Computed values

At the DFT-PBEsol level, tetragonal AgHf2 [I4/mmm, #139] (in the Hf2Cu lattice) shows a calculated band gap of 0.00 eV.
At the HSE06@PBE level, tetragonal ZrHfO4 [P-4m2, #115] ((001) in-plane biaxial strain of +3%, no out-of-plane cell relaxation) shows a calculated band gap of 5.76 eV.
At the DFT-PBEsol level, cubic Ag2CoRu [Fm-3m, #225] shows a calculated band gap of 0.00 eV.
According to DFT-PBEsol, trigonal CrMo3N4 [P-3m1, #164] (uniaxially strained by +1.6% along [1-100]) has a calculated band gap of 0.00 eV.
At the DFT (r2SCAN) level, RuMoCN [P-6m2] (at 6 GPa) shows a calculated band gap of 0.00 eV.
Measurements on unstrained Ga0.5In0.5P (alloy, F-43m) find a band gap of 1.9 eV (298 K, direct, random alloy (disordered Ga/In)). According to WC, tetragonal GaInP2 [P-4m2, #115] (in the InAlP2 lattice) has a calculated band gap of 0.88 eV.
According to TPSS, KGeI3 [Pm-3m] has a calculated band gap of 0.56 eV.
Experiment gives unstrained IrNa2O3 (monoclinic layered honeycomb, C2/m) a band gap of 0.34 eV (single crystal, 130 K, angle-integrated photoemission with in-situ potassium deposition). According to DFT-PBEsol, alpha-IrNa2O3 (uniaxially strained by -1.2% along [010]) has a calculated band gap of 0.00 eV.
According to HSEsol, half-Heusler PtHfGe has a calculated band gap of 1.48 eV.
At the GW (G0W0@PBE) level, monoclinic NaCsH2O2 [Pm, #6] shows a calculated band gap of 4.99 eV.
In experiments on CdZn3O4 (alloy, P63mc), the band gap is 2.46 eV (film, near-band-edge luminescence). According to PBE+D2, CdZn3O4 [P3m1] (+1.5% uniaxial strain along [0001]) has a calculated band gap of 0.19 eV.
At the DFT (r2SCAN) level, rhombohedral AgSbTeSe [R3m, #160] (in the AuSbTeSe lattice) shows a calculated band gap of 0.00 eV.
According to hybrid DFT (HSE06), KLiNb2O6 [R3] has a calculated band gap of 4.01 eV.
Measurements on Rh3Hf (Cu3Au type, Pm-3m) at ambient pressure find a band gap of 0 eV (a metal, no gap). At the rSCAN level, Cu3Au-type Rh3Hf (at 15 gigapascals) shows a calculated band gap of 0.00 eV.
According to r2SCANh, cubic Si5Ge3 [P-43m, #215] (uniaxially strained by -2.25% along [110], zero transverse strain) has a calculated band gap of 0.92 eV.
At the HSE06@PBE level, trigonal HgCd5S5Se [P3m1, #156] (at 0.5 gigapascals) shows a calculated band gap of 1.29 eV.
According to DFT (r2SCAN), rhombohedral TaHfO4 [R-3m, #166] has a calculated band gap of 0.00 eV.
Experiment gives GeS0.25Se0.75 (alloy, Pnma) a band gap of 1.27 eV (nanostructure, diffuse reflectance). According to PBE0, monoclinic Ge4SSe3 [Pm, #6] has a calculated band gap of 2.04 eV.
At the DFT-PBE level, monoclinic NiCoB2 [P21/m, #11] (uniaxially strained by -2.4% along [001]) shows a calculated band gap of 0.00 eV.
In the lab, SiC (4H polytype, P63mc) shows a band gap of 3.26 eV. At the r2SCAN+D4 level, hexagonal SiC [P63/mmc, #194] shows a calculated band gap of 0.00 eV.
In experiments on unstrained RbBr (NaCl structure, Fm-3m), the band gap is 7.2 eV. At the WC level, RbBr [Pm-3m] (+6.75% shear strain between [001] and [110]) shows a calculated band gap of 4.35 eV.
At the DFT (LDA) level, trigonal ScInN2 [P3m1, #156] (in the InGaN2 lattice) shows a calculated band gap of 1.76 eV.
According to DFT (LDA), orthorhombic Bi8CdNi [C222, #21] has a calculated band gap of 0.00 eV.
At the HSE06@PBE level, SnGe2O6 [C222] shows a calculated band gap of 4.57 eV.
According to AM05, tetragonal Hf2N [P42/mnm, #136] has a calculated band gap of 0.00 eV.
In the lab, CaCl2 (Pnnm) shows a band gap of 10.5 eV (single crystal, XPS and quantum yield). At the DFT-PBE level, tetragonal CaCl2 [P42/mnm, #136] shows a calculated band gap of 5.34 eV.
Measurements on CdS (P63mc) find a band gap of 2.4 eV (bulk). At the GW (G0W0@PBE) level, greenockite (CdS) shows a calculated band gap of 2.20 eV.
At the DFT-PBEsol level, cubic ZnCuAs [F-43m, #216] (-2% (001) biaxial strain) shows a calculated band gap of 0.00 eV.
According to HSEsol, trigonal GeInSb3Te7 [P3m1, #156] (in the GeBiSb3Te7 lattice) (remark: doubtful: the step to a band edge, which was taken from another method's bands, may not hold here) has a calculated band gap of 0.16 eV.
According to HSE06@PBE, orthorhombic MoW3O12 [Pmm2, #25] (uniaxially strained by +3% along [001]) has a calculated band gap of 2.00 eV.
According to vdW-DF-cx, Ga2NP [P-3m1] has a calculated band gap of 0.00 eV.
According to GW (G0W0@PBE), trigonal AlScP2 [P3m1, #156] (at 2 gigapascals) has a calculated band gap of 2.54 eV.